First-principles data

formula; space group; case; measured; theory; remark; mean atomic volume [Å³/atom]
O7Ru2Y2 pyrochlore; -; -; -; DFT (PBEsol); doubtful; 11.6
ordered Mg0.5Hg0.5GeP2; I-4; uniaxial [001] strain of +2.4%; -; SevenNet-0+D3(BJ) (machine-learned potential); -; 22.1
AgInSe2; P-421m; -; AgInSe2 (I-42d): volume 27.27 Å³/atom (diffraction); PET-OMat-S+D3(BJ) (machine-learned potential); -; 23.2
ordered Cd0.5Zn0.5O; P3m1; uniaxial [1-100] strain of -1%; -; PBEsol+D3; -; 13.8
Ga2N5Sc2Y; R3m; -; -; r2SCAN meta-GGA; -; 11.3
Nb2S6W; P-6m2; under 1 GPa; -; r²SCAN+D3(BJ); -; 18.9
Ge4SiC3; R3m; -; -; DFT (PBEsol); -; 14.8
Au2C3In2; R3m; -; -; PET-MAD-S 1.6 (machine-learned potential); -; 16.7
PbTa5C3Ge3; P3m1; -; -; r2SCAN meta-GGA; -; 18.2
Nb7Ni; R-3m; -0.5% uniaxial strain along [11-20]; -; PET-OMat-S (machine-learned potential); -; 17.4
Al5MoNiTi; Pmm2; -; -; DFT-LDA; -; 14.1
ScTa2Al4; I4/mmm; -; -; r2SCAN meta-GGA; -; 17.6
BeP2; P21/c; under 5 GPa; -; HSE06 hybrid DFT; -; 15.3
α-F2Kr; -; under 2 GPa; -; vdW-DF2; -; 17.5
CdGeI4; C2/m; under 6 GPa; -; rev-vdW-DF2; -; 29.8
CdSSe2Zn2; Imm2; -; -; MACE-MPA-0 (machine-learned potential); -; 24.5
ordered Cs0.5Rb0.5Br0.5I0.5; P4/mmm; uniaxial [100] strain of -3%; -; PET-OMAD-S (machine-learned potential); -; 48.1
Ag2Co2CuNi; C2/m; -; -; PET-OMat-S (machine-learned potential); -; 13.4
oxammite (C2H10N2O5); -; -; volume 8.30 Å³/atom (diffraction); r²SCAN+D3(BJ); -; 7.9
CsScSe2; C2/c; -; -; DFT (PBEsol); -; 37.4
CaO6Pb2Ti; P4mm; (001) plane strained biaxially by +0.75%; -; PET-OMat-S (machine-learned potential); doubtful: it relaxed to a cell whose proportions differ from the given one's by over 8%; 15.1
Fe2Ni3Pt; P4/mmm; (001) plane strained biaxially by -1.6%; -; DFT (PBEsol); -; 11.4
VCrMnGe; F-43m; -; -; SOGGA; doubtful; 11.9
Cl6Cs2NaSc double perovskite; -; -; -; DFT (PBEsol); -; 28.3
CuNiZr4; I422; -; -; DFT (PBEsol); -; 18.0
C2N2Te2; P212121; -; -; r²SCAN+D3(BJ); -; 23.3
Ba3O9Ti2Zr; Pmm2; (010) plane strained biaxially by +3%; -; rigid-ion Morse (force field); -; 14.0
MnPd8; I4/mmm; opposite spins on successive (101) layers; -; HSE06 hybrid DFT; doubtful; 15.0
Ti6C3S2; C2/m; +1% biaxial strain in the (100) plane; -; r2SCAN meta-GGA; -; 13.4
GePbTe6; P4/mmm; (110) plane strained biaxially by +2.4%; -; r2SCAN meta-GGA; -; 32.4
Co4Mn2Pt3; C2/m; (001) plane strained biaxially by -3.6%; -; r2SCAN meta-GGA; doubtful; 13.2
AgSn2InTe4; P2/m; +3% biaxial strain in the (100) plane; -; PET-OMAD-S (machine-learned potential); -; 28.9